Calculated properties

Formula  Space group  expt.  Method  Result
CuAuGa2Te4  I-4  -  r2SCAN+rVV10 shifted to the HSE06 gap  n∞ 3.39; optical dielectric constant 11.5; RI at 589 nm 4.34; birefringence Δn at long wavelengths 0.005; birefringence Δn at 589 nm 0.146; photon energy at which the direct absorption coefficient reaches 1 μm⁻¹ 0.96 eV
Bi2Te2O5(TeO3)2  P21/c  Bi2Te2O5(TeO3)2 (chekhovichite, P21): refractive index 2.5 (at 589 nm, middle principal value)  r2SCAN shifted to the HSE06 gap  n∞ 2.21; optical dielectric constant 4.91; RI at 589 nm 2.30; birefringence Δn at long wavelengths 0.071; birefringence Δn at 589 nm 0.084; Abbe no. 21
GdS2  P2_1/c  -  r2SCAN shifted to the HSE06 gap  n∞ 2.89; optical dielectric constant 8.35; RI at 589 nm 3.28; birefringence Δn at long wavelengths 0.415; birefringence Δn at 589 nm 0.768; photon energy at which the direct absorption coefficient reaches 1 μm⁻¹ 2.30 eV
Ba2CrAmO6  Fm-3m  -  r2SCAN+U shifted to the HSE06 gap  n∞ 2.27; optical dielectric constant 5.14; RI at 589 nm 2.40; photon energy at which the direct absorption coefficient reaches 1 μm⁻¹ 2.56 eV; calculated offset of the absorption onset above the band gap 0.57 eV; photon energy at which the direct absorption coefficient reaches 10 μm⁻¹ 2.97 eV
SbO(AsO4)  C2/c  -  r2SCAN shifted to the HSE06 gap  n∞ 1.80; optical dielectric constant 3.23; RI at 589 nm 1.83; birefringence Δn at long wavelengths 0.034; birefringence Δn at 589 nm 0.037; Abbe no. 37
Sr3Fe3N5  P-1  -  r2SCAN shifted to the HSE06 gap  n∞ 2.78; optical dielectric constant 7.75; RI at 589 nm 3.38; birefringence Δn at long wavelengths 0.215; birefringence Δn at 589 nm 0.452; photon energy at which the direct absorption coefficient reaches 1 μm⁻¹ 2.12 eV
Ag2Ga2Te3S  C2  -  r2SCAN+rVV10 shifted to the HSE06 gap  n∞ 2.91; optical dielectric constant 8.45; RI at 589 nm 3.40; birefringence Δn at long wavelengths 0.050; birefringence Δn at 589 nm 0.067; photon energy at which the direct absorption coefficient reaches 1 μm⁻¹ 1.62 eV
Li3CuSe2  Ibam  -  r2SCAN shifted to the HSE06 gap  n∞ 2.17; optical dielectric constant 4.70; RI at 589 nm 2.27; birefringence Δn at long wavelengths 0.014; birefringence Δn at 589 nm 0.008; Abbe no. 16
Rb2KScI6  Fm-3m  -  r2SCAN+rVV10 shifted to the HSE06 gap  n∞ 1.85; optical dielectric constant 3.44; RI at 589 nm 1.93; Abbe no. 15; photon energy at which the direct absorption coefficient reaches 1 μm⁻¹ 3.71 eV; calculated offset of the absorption onset above the band gap 0.19 eV
Na2PuO4  Pbam  -  r2SCAN shifted to the HSE06 gap  n∞ 2.15; optical dielectric constant 4.63; RI at 589 nm 2.53; birefringence Δn at long wavelengths 0.714; birefringence Δn at 589 nm 1.488; photon energy at which the direct absorption coefficient reaches 1 μm⁻¹ 2.54 eV
VAsO2Cl  P2_1/m  -  r2SCAN+U shifted to the HSE06 gap  n∞ 2.02; optical dielectric constant 4.10; RI at 589 nm 2.07; birefringence Δn at long wavelengths 0.136; birefringence Δn at 589 nm 0.147; Abbe no. 30
Cs3Cr2I9  R-3c  -  r2SCAN+U+rVV10 shifted to the HSE06 gap  n∞ 2.17; optical dielectric constant 4.73; RI at 589 nm 2.78; birefringence Δn at long wavelengths 0.035; birefringence Δn at 589 nm 0.179; photon energy at which the direct absorption coefficient reaches 1 μm⁻¹ 2.04 eV
ZnP4O11  P-1  -  r2SCAN shifted to the HSE06 gap  n∞ 1.59; optical dielectric constant 2.53; RI at 589 nm 1.60; birefringence Δn at long wavelengths 0.016; birefringence Δn at 589 nm 0.017; Abbe no. 81
Cs2IrOCl5  Cmcm  -  r2SCAN+rVV10 shifted to the HSE06 gap  n∞ 1.90; optical dielectric constant 3.59; RI at 589 nm 1.96; birefringence Δn at long wavelengths 0.066; birefringence Δn at 589 nm 0.099; Abbe no. 15
CsRb2TeF  P4/mmm  -  r2SCAN+rVV10 shifted to the HSE06 gap  n∞ 1.93; optical dielectric constant 3.74; RI at 589 nm 2.04; birefringence Δn at long wavelengths 0.006; birefringence Δn at 589 nm 0.015; Abbe no. 11
tetragonal GeO2  -  refractive index 2.05 (tetragonal, rutile), electronic permittivity 4.1 (in the basal plane); GeO2 (hexagonal, P3121): size of the birefringence 0.04  r2SCAN shifted to the HSE06 gap  n∞ 1.92; optical dielectric constant 3.67; RI at 589 nm 1.94; birefringence Δn at long wavelengths 0.077; birefringence Δn at 589 nm 0.075; Abbe no. 51
ZrS2  P2_1/m  ZrS2 (CdI2 type, P-3m1): electronic permittivity 9.23 (in the basal plane, 298 K, infrared reflectance); ZrS2 (P-3m1): refractive index 1.74 (along c)  r2SCAN shifted to the HSE06 gap  n∞ 2.99; optical dielectric constant 8.96; RI at 589 nm 3.51; birefringence Δn at long wavelengths 0.231; birefringence Δn at 589 nm 0.527; photon energy at which the direct absorption coefficient reaches 1 μm⁻¹ 2.21 eV
NaBaCuO2  P2/c  -  r2SCAN shifted to the HSE06 gap  n∞ 1.96; optical dielectric constant 3.83; RI at 589 nm 2.02; birefringence Δn at long wavelengths 0.043; birefringence Δn at 589 nm 0.053; Abbe no. 21
CaHfCl6  P-31c  -  r2SCAN+rVV10 shifted to the HSE06 gap  n∞ 1.77; optical dielectric constant 3.14; RI at 589 nm 1.81; birefringence Δn at long wavelengths 0.015; birefringence Δn at 589 nm 0.016; Abbe no. 33
K3MgPu2O9  P-3m1  -  r2SCAN shifted to the HSE06 gap  n∞ 2.20; optical dielectric constant 4.86; RI at 589 nm 2.37; birefringence Δn at long wavelengths 0.051; birefringence Δn at 589 nm 0.073; photon energy at which the direct absorption coefficient reaches 1 μm⁻¹ 2.48 eV
Na3Bi2MnS6  C2/m  -  r2SCAN shifted to the HSE06 gap  n∞ 3.03; optical dielectric constant 9.19; RI at 589 nm 3.09; birefringence Δn at long wavelengths 0.420; birefringence Δn at 589 nm 0.596; photon energy at which the direct absorption coefficient reaches 1 μm⁻¹ 0.62 eV
LiFeBO3  P1  -  r2SCAN+U shifted to the HSE06 gap  n∞ 1.75; optical dielectric constant 3.07; RI at 589 nm 1.78; birefringence Δn at long wavelengths 0.042; birefringence Δn at 589 nm 0.042; Abbe no. 38
Ba2SrI6  P-62m  -  r2SCAN shifted to the HSE06 gap + spin-orbit coupling  n∞ 2.07; optical dielectric constant 4.29; RI at 589 nm 2.14; birefringence Δn at long wavelengths 0.035; birefringence Δn at 589 nm 0.041; Abbe no. 21
K2RaF4  I4_1/amd  -  r2SCAN shifted to the HSE06 gap  n∞ 1.46; optical dielectric constant 2.12; RI at 589 nm 1.46; birefringence Δn at long wavelengths 0.003; birefringence Δn at 589 nm 0.003; Abbe no. 92
SrTeCl6  R-3  -  r2SCAN+rVV10 shifted to the HSE06 gap  n∞ 2.06; optical dielectric constant 4.26; RI at 589 nm 2.18; birefringence Δn at long wavelengths 0.016; birefringence Δn at 589 nm 0.018; Abbe no. 12
CaP4O11  Cmce  CaP4O11 (phase not stated): refractive index 1.497 (at 589 nm, middle principal value)  r2SCAN shifted to the HSE06 gap  n∞ 1.50; optical dielectric constant 2.25; RI at 589 nm 1.51; birefringence Δn at long wavelengths 0.027; birefringence Δn at 589 nm 0.027; Abbe no. 80
Zn3Ni2Mn4O12  C2/c  -  r2SCAN+U shifted to the HSE06 gap  n∞ 2.30; optical dielectric constant 5.28; RI at 589 nm 2.57; birefringence Δn at long wavelengths 0.055; birefringence Δn at 589 nm 0.043; photon energy at which the direct absorption coefficient reaches 1 μm⁻¹ 2.06 eV
PbHfBr6  C2/m  -  r2SCAN+rVV10 shifted to the HSE06 gap  n∞ 2.13; optical dielectric constant 4.52; RI at 589 nm 2.23; birefringence Δn at long wavelengths 0.153; birefringence Δn at 589 nm 0.201; Abbe no. 14
C10H14Cl3NO5  P2_1  -  r2SCAN+rVV10 shifted to the HSE06 gap  n∞ 1.66; optical dielectric constant 2.75; RI at 589 nm 1.68; birefringence Δn at long wavelengths 0.101; birefringence Δn at 589 nm 0.114; Abbe no. 43
Ba2CaS3  P-3m1  -  r2SCAN+rVV10 shifted to the HSE06 gap  n∞ 2.13; optical dielectric constant 4.53; RI at 589 nm 2.22; birefringence Δn at long wavelengths 0.010; birefringence Δn at 589 nm 0.015; Abbe no. 15
Fr4AtBr3  Cmmm  -  r2SCAN+rVV10 shifted to the HSE06 gap  n∞ 1.70; optical dielectric constant 2.88; RI at 589 nm 1.73; birefringence Δn at long wavelengths 0.002; birefringence Δn at 589 nm 0.003; Abbe no. 29
AgCoF5  C2/m  -  r2SCAN+U shifted to the HSE06 gap  n∞ 1.78; optical dielectric constant 3.18; RI at 589 nm 1.88; birefringence Δn at long wavelengths 0.439; birefringence Δn at 589 nm 0.547; Abbe no. 9.6